Simulation summary

Task: estimate the revPBE+D3 result for Mg<sub>2</sub>SnGeO<sub>6</sub> [R3, rhombohedral].
Answer: hole mass (harmonic mean over directions) 1.998 m_e

Task: estimate the PET-MAD-S 1.6 (machine-learned potential) result for Tl<sub>3</sub>Al intermetallic [P-6m2, hexagonal] (external pressure of 0.5 GPa).
Answer: volume 26.9 Å³/atom

Q: What does DFT-r2SCAN give for BaPbZr2O6 [P4/mmm]?
A: The theoretical smallest direct gap is 4.030 eV.

Task: estimate the DFT-HSE06 result for Cs<sub>3</sub>Bi intermetallic [Fm-3m, cubic].
Answer: theoretical smallest direct gap 1.426 eV

Task: estimate the WC result for niobium molybdenum arsenide (NbMoAs<sub>4</sub>) [Cm, monoclinic] (uniaxial strain ∥ [010]: +2.4%).
Answer: density of states within about 0.2 eV of the Fermi level 0.494 states/eV per atom

Q: What does PET-MAD-S 1.6 (machine-learned potential) give for Ta<sub>2</sub>SiGe [Pmmm, orthorhombic]?
A: The lowest optical phonon at the zone centre (negative if imaginary) is -110.1 cm⁻¹.

Q: What does DFT-r2SCAN give for Ge<sub>3</sub>SiO<sub>8</sub> [C2/m, monoclinic] (+2% strain along [001], no Poisson relaxation)?
A: The mean distance to the nearest neighbour is 1.831 Å, the shortest distance from Ge to its first shell of neighbours is 1.858 Å and the longest distance from Ge to its first shell of neighbours is 1.940 Å.

Q: What does DFT-PBE give for tantalum niobium nitride (TaNb<sub>6</sub>N<sub>7</sub>) [P-6m2, hexagonal] ((0001) in-plane biaxial strain of -1.2%)?
A: The volume is 10.7 Å³/atom.

Q: What does MEAM (force field) give for MnCoNi [P3m1] (-3% biaxial strain in the (0001) plane)?
A: The energy relative to the unstrained cell is 23.15 meV/atom and the mean in-plane stress, positive in tension is -11.56 GPa.

Q: What does DFT (LDA) give for spinel CuCo2Se4 [Fd-3m]?
A: The theoretical band gap is 0.00 eV.

Task: estimate the MACE-MPA-0 (machine-learned potential) result for fluorite-type PtAl<sub>2</sub> [Fm-3m, cubic] ((001) in-plane biaxial strain of +2%).
Answer: energy relative to the unstrained cell 5.471 meV/atom and mean in-plane stress, positive in tension 2.592 GPa

Experiment gives BN (hexagonal (h-BN), P63/mmc) a smallest direct gap of 6.45 eV (film, doped, 300 K, photocurrent excitation spectroscopy).
Task: estimate the HSE06@PBE result for BN [F-43m, cubic].
Answer: theoretical smallest direct gap 10.58 eV

Task: estimate the DFT-PBEsol result for MnCoNi<sub>6</sub> intermetallic [Pmm2, orthorhombic] (uniaxial strain ∥ [010]: +2%).
Answer: volume 10.7 Å³/atom

Q: What does DFT-PBE give for vanadium hafnium tantalum carbide (VHfTaC<sub>3</sub>) [P-3m1, trigonal] (uniaxial strain ∥ [0001]: +1.6%)?
A: The density of states within about 0.4 eV of the Fermi level is 0.356 states/eV per atom, the energy relative to the unstrained cell is 3.562 meV/atom and the uniaxial stress, positive in tension is 6.842 GPa.

Task: estimate the PBE+D3(BJ) result for InAgP<sub>2</sub>O<sub>6</sub> [C2, monoclinic].
Answer: density 4.819 g/cm³, mean distance to the nearest neighbour 1.724 Å, lattice constant a 5.330 Å, lattice constant b 9.210 Å, lattice constant c 5.622 Å and β of the conventional cell 108.1 °

As measured, TiO2 (C2/m) has a highest zone-centre phonon of 857 cm⁻¹ (nanostructure, Raman spectroscopy).
Task: estimate the DFT-PBE result for TiO<sub>2</sub>(B) [C2/m, monoclinic] (external pressure of 6 GPa) (remark: without LO-TO splitting).
Answer: highest zone-center phonon 851 cm-1

Q: What does PET-MAD-S 1.6 (machine-learned potential) give for Ga<sub>3</sub>P<sub>2</sub>As [P3m1, trigonal] (external pressure of 6 GPa)?
A: The volume is 19.6 Å³/atom.

Task: estimate the RPBE result for Li<sub>3</sub>Al<sub>2</sub> intermetallic [R-3m, rhombohedral].
Answer: volume 16.6 Å³/atom

Task: estimate the PET-MAD-S 1.6 (machine-learned potential) result for SnPbCd<sub>2</sub>Zn<sub>4</sub>Te<sub>8</sub> [Pm, monoclinic] ((010) in-plane biaxial strain of -1.2%).
Answer: volume 32.3 Å³/atom

Q: What does DFT (LDA) give for LiGaSSe [P3m1, trigonal] ((0001) in-plane biaxial strain of -2%)?
A: The theoretical band gap is 0.00 eV.

Task: estimate the DFT-PBE result for a sheet of In4Te2SeS (remark: doubtful).
Answer: electron affinity 4.35 eV

Task: estimate the rev-vdW-DF2 result for zinc cadmium lead oxide (ZnCdPbO<sub>3</sub>) [P4mm, tetragonal] (in the unit cell of ZnCdSnO<sub>3</sub>).
Answer: theoretical band gap 0.00 eV

Task: estimate the rev-vdW-DF2 result for PdSeS [Pca2<sub>1</sub>, orthorhombic] (uniaxial strain ∥ [010]: +1.5%).
Answer: energy relative to the unstrained cell 0.124 meV/atom and uniaxial stress, positive in tension 0.266 GPa

Task: estimate the PET-OMat-S (machine-learned potential) result for sodium scandium fluoride (NaScF<sub>4</sub>) [P-6, hexagonal] ((11-20) in-plane biaxial strain of +2%).
Answer: energy relative to the unstrained cell 3.419 meV/atom and mean in-plane stress, positive in tension 2.438 GPa

Task: estimate the PBE+U result for Cs2Tl2MnO4 [P21/m].
Answer: magnetic moment 0.33 μB/atom

Task: estimate the rSCAN result for a sheet of WS2 (+4.5% uniaxial strain along a shortest lattice vector, other dimensions held).
Answer: electron affinity 4.49 eV

Experimentally, unstrained SnS (Pnma) has a longitudinal speed of sound of 3715 m/s (ultrasonic pulse echo), a transverse speed of sound of 1701 m/s (ultrasonic pulse echo) and a Debye temperature of 190 K (effective lattice temperature seen by Sn, high-temperature region, 119Sn Mössbauer recoil-free fraction).
Task: estimate the DFT-PBE result for SnS [Fm-3m] (on the lattice of SnSe).
Answer: longitudinal speed of sound in a polycrystal 3.869 km/s, transverse speed of sound in a polycrystal 2.373 km/s and elastic Debye temperature 256.2 K

Task: estimate the DFT-r2SCAN result for NbMo3 [Cmmm].
Answer: volume 16.2 Å³/atom

Task: estimate the DFT-PBEsol result for ZrSi<sub>3</sub>O<sub>8</sub> [P3m1, trigonal].
Answer: volume 20.0 Å³/atom

Task: estimate the DFT-PBEsol result for Ti3Si3C5 [Cm].
Answer: mean distance from the Ti site to its 9 nearest neighbours 2.438 Å

Task: estimate the DFT (LDA) result for Ge<sub>2</sub>BiSbTe<sub>5</sub> [R3m, rhombohedral].
Answer: volume 29.8 Å³/atom

Task: estimate the rev-vdW-DF2 result for MgGe<sub>3</sub>O<sub>4</sub> [Amm2, orthorhombic].
Answer: hole mass (harmonic mean over directions) 1.474 m_e